Compound & Symmetry & Theory & Remark & Formation energy [eV per atom] & observed \\
\hline
Sr3Pb2O7 & I4/mmm & LAK & doubtful: it includes the strain energy of another functional's geometry & -2.09 & - \\
MoNbSe$_{2}$Te$_{2}$ & No. 156 & LDA & doubtful: it includes the strain energy of another functional's geometry & -0.43 & - \\
Hg$_{5}$Al$_{2}$ & No. 15 & AM05 & doubtful: it includes the strain energy of another functional's geometry & -0.03 & - \\
Ti$_{3}$VFe$_{4}$ & No. 123 & r2SCAN & doubtful: it includes the strain energy of another functional's geometry & -0.14 & - \\
Ba$_{4}$SnCl$_{10}$ & No. 87 & BLYP & doubtful: it includes the strain energy of another functional's geometry & -2.52 & - \\
Rb$_{2}$TeAt$_{6}$ & No. 87 & PBEsol & - & -0.83 & - \\
NbW & No. 65 & RPA@r²SCAN & - & -0.03 & - \\
ordered In$_{0.5}$Ga$_{0.5}$S$_{0.5}$Te$_{0.5}$ & No. 156 & r²SCAN+D3(BJ) & - & -0.52 & - \\
Cu4Hg2SnGeS8 & Amm2 & MACE-MPA-0 (machine-learned potential) & - & -0.29 & - \\
Ti$_{4}$InCN$_{2}$ & No. 187 & MACE-MPA-0 (machine-learned potential) & - & -1.10 & - \\
PbHfSe3 & Amm2 & WC & doubtful: it includes the strain energy of another functional's geometry & -0.84 & - \\
kesterite Cu2ZnSnSe4 & I-4 & PET-MAD-S 1.6 (machine-learned potential) & - & -0.48 & formation enthalpy -392 kJ/mol (calorimetry of direct synthesis from the elements) \\
TaCoNiAl$_{5}$ & No. 25 & MACE-MPA-0 (machine-learned potential) & - & -0.34 & - \\
Pb$_{2}$CdS$_{3}$ & No. 139 & LDA & - & -0.59 & - \\
TiTaCo6 & Fm-3m & vdW-DF2 & - & -0.26 & - \\
In$_{2}$Al$_{4}$PSb$_{5}$ & No. 8 & PBEsol & - & -0.12 & - \\
LiNi$_{5}$ & No. 189 & MACE-MPA-0 (machine-learned potential) & - & 0.02 & - \\
Na$_{2}$AuCoO$_{4}$ & No. 6 & r2SCAN & doubtful: it includes the strain energy of another functional's geometry & -1.19 & - \\
ordered ScAs$_{0.5}$Sb$_{0.5}$ & No. 123 & MACE-MPA-0 (machine-learned potential) & - & -1.09 & - \\
YRu$_{3}$B$_{2}$ & No. 191 & PBEsol & - & -0.48 & - \\
PbZn$_{5}$Se$_{6}$ & No. 156 & SevenNet-0 (machine-learned potential) & - & -0.66 & - \\
TiMo$_{5}$Ir$_{2}$ & No. 115 & MACE-MPA-0 (machine-learned potential) & - & -0.22 & - \\
SbAlPAs & Cm & PBEsol & - & -0.07 & - \\
Li$_{2}$BaGeSTeSe$_{2}$ & No. 8 & MACE-MPA-0 (machine-learned potential) & - & -1.11 & - \\
ZrIr$_{6}$Al & No. 123 & MACE-MPA-0 (machine-learned potential) & - & -0.54 & - \\
BaLaTi2O6 & P4/mmm & r2SCAN & - & -3.55 & - \\
HfSn3O8 & C222 & WC & doubtful: it includes the strain energy of another functional's geometry & -2.02 & - \\
B$_{6}$Sb & No. 166 & r2SCAN & - & 0.01 & - \\
La$_{3}$Sb$_{2}$Te & No. 164 & PBEsol & - & -1.40 & - \\
LaCoGe$_{6}$ & No. 123 & BEEF-vdW & - & -0.13 & - \\
EuZnSbF & No. 129 & SevenNet-0 (machine-learned potential) & - & -1.72 & - \\
GaSe & I4/mmm & HSE06 & doubtful: it includes the strain energy of another functional's geometry & -0.43 & GaSe (P-6m2): formation enthalpy -159 kJ/mol, or -0.824 eV/atom (298 K) \\